Calculated properties

When tetragonal BaPb2Sn3O9 (space group P4/mmm, No. 123) ([110] axis strained uniaxially by +3%) is calculated with SevenNet-l3i5 (machine-learned potential), the energy relative to the unstrained cell is 7.917 meV/atom and the uniaxial stress, positive in tension is 5.895 GPa.

When tetragonal IrCo2 (space group I4/mcm, No. 140) is calculated with revPBE, the magnetic moment is 1.29 μB/atom.

We ran DFT-PBEsol on rhombohedral In5Sn (space group R32, No. 155) and found that its formation energy is 0.01 eV/atom.

When trigonal Hf2SnO6 (space group P-3m1, No. 164) (2.5 GPa) is calculated with PET-MAD-S 1.6+D3(BJ) (machine-learned potential), the volume is 10.6 Å³/atom.

When orthorhombic lanthanum vanadium trioxide (ε_biax = +0.5% in the (001) plane) is calculated with DFT-PBE, the longest distance from O to its first shell of neighbours is 2.028 Å and the strain normal to the (001) plane is -0.487 %.

When cubic lithium cesium chromate (space group F-43m, No. 216) is calculated with PBE+U, the computed smallest direct gap is 3.061 eV.

When tetragonal Na2Mn2PAs (space group P4mm, No. 99) is calculated with DFT-PBEsol, the formation energy is -0.43 eV/atom.

When orthorhombic Ba2TiRuO6 (space group Amm2, No. 38) is calculated with MACE-MPA-0 (machine-learned potential), the volume is 13.4 Å³/atom.

When Li2TaVO6 (space group R-3) (on the lattice of Li2TaPO6) is calculated with DFT-r2SCAN, the computed smallest direct gap is 1.870 eV.

We ran revPBE+D3(BJ) on trigonal GaAl2PAs2 (space group P3m1, No. 156) ((0001)-plane biaxial strain: +2.25%, cell clamped out of plane) and found that its computed band gap is 0.85 eV.

We ran DFT-PBEsol on gallium monoarsenide (sheared by +4.5% between the [110] and [001] axes) and found that its mean distance to the nearest neighbour is 2.429 Å, its shortest distance from As to its first shell of neighbours is 2.429 Å and its longest distance from As to its first shell of neighbours is 2.475 Å.

When willemite-II trisilicon tetranitride (15 GPa) is calculated with DFT-PBE (remark: without LO-TO splitting), the highest zone-center phonon is 970 cm-1. Experimentally, Si3N4 (beta, P63/m) at ambient pressure has a highest zone-centre phonon of 1045 cm⁻¹ (ceramic, 300 K, micro-Raman).

When antifluorite dilithium sulfide is calculated with HSE06@PBE, the computed smallest direct gap is 5.407 eV.

We ran DFT-PBEsol on MnFePt6 (space group P4/mmm) and found that its magnetic moment is 1.11 μB/atom.

When tetragonal SrBaHfTiO6 (space group P4/mmm, No. 123) is calculated with DFT-r2SCAN, the electron effective mass is 0.71 m_e.

We ran DFT-PBE on rhombohedral perovskite lanthanum gallium oxide ([0001] axis strained uniaxially by -0.75%) and found that its computed smallest direct gap is 3.474 eV. Experiment gives unstrained LaGaO3 (Pnma) a band gap of 4.4 eV.